DFT results

K₂BaMnV₂O₈ (P3̄m1), +2% equibiaxial strain in (112̄0), other strain components zero
functional: GGA-PBEsol
remark: doubtful
harmonic average of the effective mass of holes over crystal directions: 7.090 m_0

FeNi₂Sb (Fm3̄m)
functional: GGA-PBEsol
remark: not the ground state; without LO-TO splitting
highest-frequency Γ mode without LO–TO splitting: 200 cm^-1

NpIr2Ge2 (I4/mmm)
functional: SevenNet-l3i5 (machine-learned potential)
bulk elastic modulus: 131 GPa

copper(I) gallium oxide (Pna2₁), -1.6% equibiaxial strain in (010)
functional: HSE
volume per atom: 12 Å³ per atom
experimental value: unstrained CuGaO2 (Pna21): volume = 11.90 Å³/atom (293 K, diffraction)

Hf₂FeIr₂CoGa₂ (P4̄m2)
functional: MACE-MPA-0 (machine-learned potential)
volume per atom: 15 Å³ per atom

SbAsTe3 (Pm), Pm order with 50% unlike pairs
functional: PET-OMat-S+D3(BJ) (machine-learned potential)
volume per atom: 31 Å³ per atom

RuZrWN₂ (R3m)
functional: DFT-LDA
D(E) averaged from about 0.2 eV below to about 0.2 eV above EF: 0.467 states/eV per atom

Nb₂As₂P (Cm), cell parameters taken from Mo₂As₂P
functional: AM05
D(E) averaged from about 0.2 eV below to about 0.2 eV above EF: 0.618 states/eV per atom

Sr2MnMoO6 (I4/m)
functional: MS0
remark: doubtful
magnetic moment: 0.1 μ_B/atom

Sr₄Sn₃O₁₀ (I4/mmm)
functional: HSE
formation energy: -2.4 eV per atom

Ge2STe (R3m)
functional: GW (G₀W₀@PBE)
computed bandgap: 0.3 eV

Nb₅Ir₇ (Pmm2), 4 GPa
functional: mTASK
remark: doubtful: the average over energy may be far from the value at the Fermi level itself, and can even change the other way
D(E) averaged from about 0.4 eV below to about 0.4 eV above EF: 0.720 states/eV per atom